DFT results

Q: What does r2SCAN give for EuThN2 in R-3m?
A: The cell volume per atom is 17.4 Å³/atom.

Task: estimate the VASP (PBEsol with hybrid band edges) result for germanium containing 10^19.63 aluminum atoms per cm³ and grown at 900 °C.
Answer: base-10 logarithm of the hole concentration per cm³ 19.63, acceptor ionization energy EA 0.00694 eV and dopant chemical potential relative to saturation -0.484 eV

Task: estimate the r2SCAN+rVV10 result for GaTi4VO12 in Cmm2.
Answer: cell volume per atom 10.2 Å³/atom

Task: estimate the PBE result for ScZrCu4Sn2 in P-6m2.
Answer: density 7.56 g/cm³, formation energy ΔEcp relative to the most competing phases 18 meV/atom, E_coh 4.18 eV atom⁻¹ and DOS at EF 0.26 per eV per atom

Q: What does rev-vdW-DF2 give for Ca2PbI6 in P-31m?
A: The net spin moment is 0.00 μB/atom.

Task: estimate the DFT code (PBE) result for Al3Sc containing 6% hafnium in place of scandium.
Answer: slip-plane APB energy 503 mJ/m², γ_APB (cross-slip plane) 372 mJ/m² and solute-induced lattice strain Δa/a -0.185 %

Q: What does r2SCAN give for a LaNi4In(100) slab in F-43m (without spin polarization)?
A: The surface energy γ is 1.54 J/m².

Q: What does r2SCAN give for a Mg4PdPt4(001) slab in I4/mmm?
A: The surface energy γ is 1.55 J/m².

Task: estimate the r2SCAN+rVV10 result for a BaCuAu(10-13) slab in P63/mmc.
Answer: surface energy γ 0.84 J/m²

Q: What does r2SCAN give for Ge3Si2Te5 in Cm?
A: The net spin moment is 0.00 μB/atom.

Q: What does r2SCAN+rVV10 give for a BaAgSb(10-11) slab in P63/mmc?
A: The surface energy γ is 0.81 J/m².

Q: What does our DFT code (r2SCAN) give for InAs with 47% GaAs, doped with 10^18.7 cm⁻³ Zn, grown at 900 °C with anion share 0.2 and 10^−1 bar of hydrogen, annealed at 400 °C?
A: The base-10 logarithm of the hole concentration per cm³ is 18.70, the acceptor ionization energy EA is 0.0188 eV, the solid solubility as log10(atoms/cm³) is 20.29 and the dopant chemical potential relative to saturation is -0.662 eV.

Q: What does r2SCAN+rVV10 give for ThTeS in Pnma?
A: The E_f is -1.98 eV atom⁻¹.

Task: estimate the DFT code (PBEsol) result for HfO2: the (−111) surface of monoclinic HfO2 with 1 O and 4 H added, structure e0470d.
Answer: energy difference ΔE with respect to the starting configuration -2.60 eV

Q: What does r2SCAN+rVV10 give for SrCaPdO3 in Imm2?
A: The E_f is -2.35 eV atom⁻¹.

Task: estimate the r2SCAN, from the Fermi surface result for Ru3Ir5P4 in P-43m.
Answer: average plasma frequency 6.98 eV

Task: estimate the r2SCAN result for PrNb6Sn6 in P6/mmm.
Answer: cell volume per atom 21.6 Å³/atom

Q: What does r2SCAN give for In2Zr4N3 in P-3m1?
A: The net spin moment is 0.00 μB/atom.

Task: estimate the r2SCAN+rVV10 result for a 2H delafossite AuAlO2(10-10) slab (against: TiO2).
Answer: ionisation potential from a semi-local functional 5.17 eV and CBM depth below vacuum (semi-local functional) 4.18 eV

Q: What does r2SCAN give for Y3Zr7Pt6 in Amm2?
A: The net spin moment is 0.00 μB/atom.

Q: What does r2SCAN give for Tb3Cu4Sn4 in Immm?
A: The density is 8.85 g/cm³, the formation energy ΔEcp relative to the most competing phases is -18 meV/atom and the DOS at EF is 0.20 per eV per atom.

Q: What does r2SCAN give for a Sr2SF2(01-11) slab in P-3m1?
A: The IP is 4.79 eV.

Task: estimate the r2SCAN result for a Mg3Pd2Hg(001) slab in P4/mmm.
Answer: surface energy γ 0.76 J/m²

Q: What does an optimally tuned hybrid (PBE-based) give for monoclinic Ga2O3?
A: The tuned fraction of short-range exact exchange is 27.6 % and the spatial spread of the Wannier orbital on which the hybrid functional is tuned is 1.04 Å².

Q: What does G₀W₀@r2SCAN give for Ba2HfSiO6 in Fm-3m?
A: The G0W0-corrected r2SCAN minimum direct band gap is 6.35 eV and the energy of the minimum direct gap above Eg in r²SCAN-based G₀W₀ is 0.00 eV.

Task: estimate the r2SCAN result for a γ-La(100) slab.
Answer: surface energy γ 0.65 J/m²

Task: estimate the G₀W₀@r2SCAN result for InSbO4 in I41md.
Answer: quasi-particle gap from single-shot GW 2.70 eV

Q: What does PBE give for SrPd3 in Pm-3m?
A: The net spin moment is 0.00 μB/atom.

Task: estimate the DFT code (LDA) result for Al4AsSb3 on +1%-strained GaInAs2 (cation first) (remark: positive if it keeps its carrier in the second material).
Answer: valence-band discontinuity ΔEV -0.0676 eV and CBO 1.05 eV

Q: What does r2SCAN+D4 give for ZnTeO3 in R-3?
A: The cell volume per atom is 14.8 Å³/atom.
In experiments on ZnTeO3 (Pbca), the volume is 14.46 Å³/atom (diffraction).

Q: What does our DFT code (PBEsol) give for CdTe: CdTe with 1 As and 3 Se added, and 3 Te removed, in charge state +1, structure 7a7bc5?
A: The energy difference ΔE with respect to the starting configuration is 0.27 eV.

Q: What does r2SCAN give for Pd8SbP in P-4?
A: The density is 10.55 g/cm³, the formation energy ΔEcp relative to the most competing phases is 55 meV/atom, the E_coh is 4.21 eV atom⁻¹ and the DOS at EF is 0.52 per eV per atom.